Calculated properties

According to r²SCAN, the (311) surface of GdNi4In in F-43m has a surface energy of 1.65 J/m².
According to r²SCAN+rVV10, ordered CdTe0.5S0.5 in I-42d has a bulk modulus of 52 GPa.
At the GW (G0W0@r²SCAN) level, SnHgTl2Se4 in I-42m (start: r²SCAN) shows a computed band gap of 1.46 eV. Experimentally, it has a band gap of 1.26 eV.
At the r²SCAN level, MnSr2SbO6 in I4/m shows a density of 5.97 g/cm³, an energy above competing phases of -7 meV/atom and a cohesive energy of 5.13 eV/atom.
According to r²SCAN, the In16BeCd7Br32 (1 1 -1) surface in C2/m (remark: perhaps lowered by a distortion) has a surface energy of 0.06 J/m².
At the r²SCAN level, BiPr3O4Br4 in P4mm shows a formation energy of -2.69 eV per atom.
At the r²SCAN+rVV10 level, CdMgBaSe3 in Cmcm shows a shear modulus of 20 GPa and a Young's modulus of 52 GPa.
At the HSE06, as a correction to r²SCAN+rVV10 level, the InTlSe2 (1 1 0) surface in I4/mcm (remark: about 1.4 eV more on a face of like energy) shows an ionisation energy by HSE06 of 4.26 eV and an electron affinity by HSE06 at the most stable face of 3.33 eV.